{"formula": "alpha-sodium iridate", "case": "-1.5% isotropic strain within the (001) plane", "xc": "SevenNet-0 (machine-learned potential)", "cell volume per atom [A^3/atom]": 11.6}
{"formula": "face-centered cubic sodium", "xc": "PW91", "cell volume per atom [A^3/atom]": 36.6, "measured": "Na (Im-3m): volume 39.49 Å³/atom (293 K, diffraction)"}
{"formula": "Sn2CGe", "sg": "Pmn21", "case": "at 1 GPa", "xc": "DFT-LDA", "cell volume per atom [A^3/atom]": 20.2}
{"formula": "anatase HfO2", "sg": "I41/amd", "xc": "SevenNet-0+D3(BJ) (machine-learned potential)", "cell volume per atom [A^3/atom]": 14.0, "measured": "HfO2 (P21/c): volume 11.53 Å³/atom (diffraction)"}